Computed values

* AlInSb4Ti2 [R3m]: r²SCAN cell volume per atom 28.7 Å3/atom
* TiGeO4 [I-4m2]: GGA-PBEsol cell volume per atom 11.1 Å3/atom
* AlB2-type hafnium diboride, uniaxially strained by -1.5% along [11-20]: PET-OMAD-S (machine-learned potential) cell volume per atom 9.7 Å3/atom [experimental value: unstrained HfB2 (P6/mmm): volume = 9.90 Å³/atom (diffraction)]
* AlO6Sr2Zr [Fm-3m]: LDA cell volume per atom 12.0 Å3/atom
* CoSiSr [P4/nmm]: PET-OMat-S (machine-learned potential) cell volume per atom 23.1 Å3/atom
* AlCuIr2 [P4/mmm]: LAK cell volume per atom 13.5 Å3/atom
* As2GaIn3P2 [Pmm2]: GGA-PBEsol cell volume per atom 25.3 Å3/atom
* Ag2Ca3Si [P4/mmm]: rMS-RPBEl cell volume per atom 25.4 Å3/atom
* Cu2CdSnS2Te2 [Fmm2], at 2 GPa: GGA-PBEsol cell volume per atom 24.0 Å3/atom
* MoSi2-type PdTi2 [I4/mmm], uniaxially strained by -1.5% along [100]: EAM (force field) cell volume per atom 17.2 Å3/atom [experimental value: unstrained PdTi2 (I4/mmm): volume = 16.00 Å³/atom (diffraction)]
* AuPt4 [C2/m]: r²SCAN cell volume per atom 15.7 Å3/atom
* TlCdBiCl6 [P312]: LDA cell volume per atom 29.0 Å3/atom
* Bi2HfS2Zr [Imm2]: HSE06 cell volume per atom 23.3 Å3/atom
* In3AlP3As [Amm2], +2.4% biaxial strain in the (010) plane: CHGNet 0.3.0 (machine-learned potential) cell volume per atom 25.9 Å3/atom
* Cs2Na2Te4Ti [C222]: LDA cell volume per atom 38.1 Å3/atom
* Pt2Rh [Immm]: GGA-PBEsol cell volume per atom 14.5 Å3/atom
* AgLuPd2 [C2/m]: r²SCAN cell volume per atom 17.2 Å3/atom
* Al3RhS6 [R-3], uniaxially strained by -0.8% along [0001]: r²SCAN+SOC cell volume per atom 17.5 Å3/atom
* HfZr3Pd2 [P4mm]: HSE06 cell volume per atom 19.8 Å3/atom
* ZnAl4Sb4S [R3m]: PET-OMat-S (machine-learned potential) cell volume per atom 28.4 Å3/atom
* N2NbZr [P4/mmm]: GGA-PBEsol cell volume per atom 11.1 Å3/atom
* CsH2N [Cm]: PET-OMat-S (machine-learned potential) cell volume per atom 20.3 Å3/atom
* GeSiCSn [R3m]: TM cell volume per atom 18.2 Å3/atom
* CoTa2 [I4/mcm], +2% (110) biaxial strain: r²SCAN+SOC cell volume per atom 15.5 Å3/atom [experimental value: unstrained CoTa2 (I4/mcm): volume = 15.49 Å³/atom (diffraction)]